1. RuCo3Y2Si4 (space group P-4m2, no. 115): r2SCAN magnetic moment 0.1 μB per atom
2. CoFe2Cr (space group I-4m2, no. 119): PBEsol (remark: doubtful) magnetic moment 0.3 μB per atom
3. AlCoRuTa (space group F-43m, no. 216): PBEsol magnetic moment 0.2 μB per atom
4. Ni3PtCo2 (space group P3m1, no. 156): PBEsol+SOC magnetic moment 0.9 μB per atom
5. Co2Pt (space group Pnma): r2SCAN magnetic moment 1.4 μB per atom
6. Ni3CoSe2S2 (space group P-42m, no. 111), (2+2) SL: HSE06 (remark: doubtful) magnetic moment 0.1 μB per atom
7. Pb2Co3Ba (space group P6/mmm, no. 191): HISS (remark: doubtful: the cell isn't fully relaxed) magnetic moment 1.1 μB per atom
8. ZnCoPd6 (space group P-6m2), 1 + 1 superlattice: PBEsol magnetic moment 0.4 μB per atom
9. ordered FeCo2Al0.5Ga0.5 (space group P4/mmm, no. 123), (1+1) SL: PBEsol+SOC magnetic moment 1.2 μB per atom
10. NiCuCo4Ru6 (space group P3m1, no. 156), (1+1) SL: PBEsol magnetic moment 0.6 μB per atom
11. Fe2KSe2 (space group I4/mmm): PBEsol magnetic moment 1.2 μB per atom
12. Al3CuNiCo (space group Pmma, no. 51), (2+2) SL: r2SCAN magnetic moment 0.1 μB per atom
13. Ni2Pt2CoFe (space group P-6m2, no. 187), (1+1) SL: WC magnetic moment 1.1 μB per atom
14. MnLi2Cl4 (space group Cmmm, no. 65): r2SCAN magnetic moment 0.7 μB per atom
15. ErGdB3C2 (space group Pmmm, no. 47), (2+2) SL: HISS magnetic moment 1.5 μB per atom
16. SnAlAg2Co4 (space group P4/mmm, no. 123), (1+1) SL: MS0 magnetic moment 0.7 μB per atom
17. NiCo (space group P4/nmm, no. 129), (4+4) SL: LDA (VWN) magnetic moment 1.1 μB per atom; vs experimental value: Co0.5Ni0.5 (alloy, fcc, Fm-3m): saturation moment per atom 1.173 μB (298 K)
18. MnCo2Al2Ga2 (space group P4/mmm), 2 + 2 superlattice: PBEsol magnetic moment 0.2 μB per atom
19. L12 MnNi3 (space group Pm-3m, no. 221): PBEsol magnetic moment 1.1 μB per atom; vs experimental value: saturation moment per atom 1.02 μB (atomically ordered)
20. Pu2Ir3Rh3B4 (space group P6/mmm), 1 + 1 superlattice: PBEsol+SOC (remark: doubtful: differences from other cells or methods may come from unequal k-meshes, smearings or other settings) magnetic moment 0.8 μB per atom
21. RuCoFeGe (space group F-43m, no. 216), (1+1) SL: HSE06 magnetic moment 1.2 μB per atom; vs experimental value: RuCoFeGe (F-43m): saturation moment per atom 1.25 μB (5 K, isothermal magnetisation)
22. Ni6PtPdCo4 (space group P3m1, no. 156), (1+1) SL: LDA magnetic moment 0.9 μB per atom
23. CaMnO2 (space group P4/mmm), 1 + 1 superlattice: TASK (remark: not the ground state) magnetic moment 1.2 μB per atom
24. samarium oxide bromide (space group P4/nmm, no. 129): LDA (VWN) magnetic moment 1.7 μB per atom